Computed values

When a sheet of MoSSe is calculated with PBEsol (remark: doubtful), the electron affinity χ is 4.34 eV. When SiSn [Pmma] (-3% uniaxial strain along [010], other dimensions held) is calculated with PBE, the calculated energy band gap is 0.00 eV. When zirconium tetrachloride (ZrCl₄) [No. 13] ((001) biaxial strain, ε_∥ = -3.6%, ε_⊥ = 0) is calculated with PET-OMat-S+D3(BJ) (machine-learned potential), the E_strained − E_unstrained is 6.804 meV per atom and the average in-plane normal stress (+ tensile, − compressive) is -1.280 GPa. Measurements on AlBBaF2O3 (P63/m) find a volume of 12.12 Å³/atom (diffraction). When AlBBaF₂O₃ [No. 190] is calculated with SevenNet-l3i5 (machine-learned potential), the average volume per atom is 12.7 A^3/atom. When HfO₈Zr₃ [No. 1] is calculated with PBE, the average volume per atom is 11.9 A^3/atom. We ran SevenNet-0 (machine-learned potential) on F₂PbS₂Zr [No. 99] (remark: without LO-TO splitting) and found that its highest Γ-point phonon frequency is 344 cm-1. We ran PET-MAD-S 1.6 (machine-learned potential) on In₃Pd₃Sn₂ [No. 160] (at 2 GPa) and found that its average volume per atom is 21.0 A^3/atom. We ran r2SCAN+D3(BJ) on AlInO₃ [No. 167] and found that its average volume per atom is 9.8 A^3/atom. We ran MACE-MPA-0+D3(BJ) (machine-learned potential) on H2Sb2HfO6 [P-3m1] and found that its enthalpy of formation is -1.53 eV per atom. When LiNaO₆Ta₂ [No. 65] is calculated with HSE06@PBE, the calculated energy band gap is 4.09 eV. We ran PBE on BaO₃Y [No. 74] and found that its D(E) averaged from about 0.2 eV below to about 0.2 eV above E_F is 1.386 states/eV per atom. When Al₂Ni [No. 164] is calculated with PBEsol, the D(E) averaged from about 0.2 eV below to about 0.2 eV above E_F is 0.385 states/eV per atom and the average Fermi velocity is 6.347 10⁵ m/s. We ran GLLB-SC on CdHgS₄Zn₂ [No. 1] (Cm-ordered, unlike-pair fraction 46%) and found that its calculated energy band gap is 1.96 eV. We ran PBE on HfO₈Ti₂Zr [No. 25] (+4.5% [001]/[010] shear strain) and found that its effective mass of electrons is 0.75 mₑ. When BaO₂PbS [No. 123] is calculated with RPBE (remark: doubtful), the D(E) averaged from about 0.2 eV below to about 0.2 eV above E_F is 0.281 states/eV per atom. We ran revTPSS on a two-dimensional crystal of SbScSeTe₂ (remark: doubtful) and found that its electron affinity χ is 4.92 eV. When RuSi0.5Ge0.5 (alloy, P213) is measured, the band gap is 0.2 eV (electrical transport). When GeRu₂Si [No. 11] is calculated with PBEsol, the calculated energy band gap is 0.00 eV. We ran HSE06 on antifluorite dimagnesium carbide and found that its calculated smallest direct gap is 2.316 eV. When BiSbSeTe₂ [No. 160] is calculated with LDA, the average volume per atom is 30.3 A^3/atom. When Al₂BaHfO₆ [No. 44] is calculated with PBEsol, the average volume per atom is 10.9 A^3/atom. When NbWS4 [Cm] (+0.8% uniaxial strain along [001]) is calculated with PBE+D3(BJ), the average volume per atom is 17.9 A^3/atom. In experiments on As2S6SnTl2 (P-3), the band gap is 1.68 eV (powder, diffuse reflectance). When As₂S₆SnTl₂ [No. 147] is calculated with LDA, the calculated smallest direct gap is 0.954 eV. We ran PBEsol on Rb2ScAgCl6 [P4/mmm] (+3% uniaxial strain along [110], other dimensions held) (remark: doubtful) and found that its effective mass of electrons is 3.68 mₑ. We ran PBE on a two-dimensional crystal of Ga₃NSb₂ and found that its E_vac − E_F is 4.58 eV. We ran PBE on GePt₄Si₃ [No. 6] (under biaxial strain of +1.2% in the (100) plane) and found that its D(E) averaged from about 0.2 eV below to about 0.2 eV above E_F is 0.261 states/eV per atom, its E_strained − E_unstrained is 3.471 meV per atom and its average in-plane normal stress (+ tensile, − compressive) is 2.879 GPa. We ran PBEsol+D3(BJ) on elpasolite CLLC (at 4 GPa) (remark: without LO-TO splitting) and found that its highest Γ-point phonon frequency is 390 cm-1. When Al₂LuO₆Y [No. 164] (under biaxial strain of -2% in the (101̄0) plane) is calculated with PBE0@PBE, the calculated energy band gap is 6.30 eV. We ran PBE on CoMn₂Ni [No. 47] (at 12 GPa) and found that its unit-cell edge length a is 2.451 Å, its b is 3.506 Å, its length of lattice vector c is 4.903 Å, its crystal density is 8.966 g/cc, its nearest-neighbor distance averaged over all atoms is 2.434 Å and its minimum first-shell distance around Ni is 2.451 Å. When GaN₃ScY [No. 6] is calculated with PBE, the effective mass of electrons is 0.39 mₑ. We ran r2SCAN on TaGeSi [Fdd2] (+1% uniaxial strain along [100]) and found that its maximum distance from Si to its first-shell neighbors is 3.311 Å and its mean lateral strain ε_lat is -0.216 %. When Ge₂Ni₂Pt₄Si [No. 38] ((001) biaxial strain, ε_∥ = -3%, ε_⊥ = 0) is calculated with PBEsol, the nearest-neighbor distance averaged over all atoms is 2.361 Å, the minimum first-shell distance around Si is 2.347 Å and the maximum distance from Si to its first-shell neighbors is 2.529 Å. Measurements on InNbO6Sr2 (P21/c) find a volume of 13.36 Å³/atom (diffraction). We ran PBEsol on InNbO₆Sr₂ [No. 225] and found that its average volume per atom is 13.5 A^3/atom.